Fe<sub>2</sub>PtPd in Pmmm, No. 47, (1 1 0) slab, 6.5 Å film
functional: DFT-PBEsol
mean distance to the nearest neighbour: 2.595 Å
distance between the film's outermost nuclei: 4.360 Å
shortest distance between two atoms: 2.580 Å

InCu<sub>3</sub>O<sub>2</sub> in R-3m, No. 166
functional: RPBE
remark: doubtful: it includes the strain energy of another functional's geometry
formation energy: -0.4 eV per atom

iridium(IV) oxide (IrO<sub>2</sub>) in P4<sub>2</sub>/mnm, No. 136, neutral interstitial boron atom, 24-atom cell, Ir-rich
functional: PET-OMAD-S (machine-learned potential)
formation energy: 0.1 eV

magnesium wolframate (MgWO<sub>4</sub>) in I4<sub>1</sub>/amd, No. 141
functional: PET-MAD-S 1.6 (machine-learned potential)
volume: 13 Å³ per atom
experiment: MgWO4 (P2/c): volume 10.98 Å³/atom (diffraction)